How well do first-principles methods describe Al(NO3)3·6H2O (C2/c)?

Volume
- calculated, hybrid DFT (HSE06): 9.91 Å³/atom
- calculated, r2SCAN+rVV10: 8.95 Å³/atom
- measured: 9.63 Å³/atom (diffraction)